Simulation summary

crystal & space group & system & theory & result & experimental value \\
\hline
CrUO₆ & C2/c & - & r2SCAN+U & formation energy per atom -2.46 eV/atom & - \\
rock-salt silver(I) bromide & Fm3̄m & - & DFT-HSE06 & calculated E_g 2.04 eV & band gap 2.7 eV (rock-salt) \\
BaLaIn₄ & Pmma & - & DFT-r2SCAN & volume per atom 30.5 A^3/atom & - \\
(C₂H₆O)(Cl₂) & P2/c & - & r2SCAN+D4 & volume per atom 12.0 A^3/atom & - \\
demicheleite-(I) (bismuth sulfide iodide) & Pnma & - & vdW-DF3-opt2 & theoretical density 6.69 g/cc; energy above the lowest-energy combination of other phases -19 meV atom⁻¹ & density 6.75 g/cm³ (paraelectric phase I, X-ray density) \\
CsTlF₂ & C2/c & - & r2SCAN+rVV10 & shear modulus G 10 GPa; Young's modulus of elasticity 26 GPa & - \\
Be₂HCl₃ & P3̄1m & - & r2SCAN+rVV10 & theoretical density 1.89 g/cc; energy above the lowest-energy combination of other phases 21 meV atom⁻¹; energy of cohesion 3.62 eV/atom & - \\
CrGeO4 & I41/a & transition: Curie & PBE force theorem, Monte Carlo & T_C from force-theorem J_ij 252 K & - \\
wurtzstannite Cu₂MnGeS₄ & - & - & DFT-r2SCAN & theoretical density 4.18 g/cc; energy above the lowest-energy combination of other phases 0 meV atom⁻¹; energy of cohesion 3.93 eV/atom & density 4.0999 g/cm³ (orthorhombic, X-ray density) \\
NbTe₂ (niobium(IV) telluride) & P3̄m1 & - & r2SCAN+D4 & volume per atom 27.7 A^3/atom & NbTe2 (C2/m): volume 26.20 Å³/atom (diffraction) \\
La₂CdAl₃ & R3̄m & - & PBEsol, quasi-harmonic to first order & mean linear thermal expansivity at room temperature calculated with the PBEsol functional 13.8 ppm/K; PBEsol mean coefficient of linear thermal expansion (CLTE) between 300 and 1000 K 14.6 ppm/K; GGA-PBEsol mean Grüneisen coefficient at room temperature 1.57; thermal pressure coefficient αK_T at room temperature (PBEsol) 2.78 MPa/K; axial thermal expansivity α_a at room temperature using the PBEsol functional 12.0 ppm/K; CTE along b at room temperature (PBEsol) 12.0 ppm/K & - \\
CuV₂O₆ (copper(II) metavanadate) & P4/mmm & - & DFT-r2SCAN & theoretical density 1.80 g/cc; energy of cohesion 5.43 eV/atom & - \\
KSb₄F₁₃ & I4̄ & - & DFT-r2SCAN & volume per atom 16.1 A^3/atom & KSb4F13 (I4/m): volume 16.42 Å³/atom (diffraction) \\
AgCuF₃ & Imma & - & DFT-r2SCAN & maximum local magnetic moment 0.77 Bohr magnetons; μ_0M_s 0.19 T; absolute DOS spin polarization at E_F 100 %; energy by which FM order is favored over the best competing order 20.5 meV per magnetic atom & - \\
PbSn₃Te₄ & Pm3̄m & - & r2SCAN+rVV10 & net magnetic moment μ 0.00 μB/atom & - \\
2H-barium cobaltate & P6₃/mmc & u: 10.5, double counting: following, kelvin: 600 & PBEsol+DMFT at 600 K with U = 10.5 eV & magnetic-ion PDOS normalized to the total DOS at the poorer DMFT gap edge (0 when the gap is absent or determined by a wide band) 0.0 % & - \\